r2SCAN+U predicts that BiFeO3 (P4mm, no. 99) has a maximum sphere-projected spin moment of 3.73 Bohr magnetons. As measured, BiFeO3 (R3c) has an ordered moment of 3.9 μB (for Fe, give or take 0.2, including the spin that spreads onto neighbouring oxygen, at 5 K, by inelastic neutron scattering, on a single crystal).

DFT (r2SCAN) predicts that PdRuO4 (Cmmm, no. 65) has a maximum sphere-projected spin moment of 0.98 Bohr magnetons.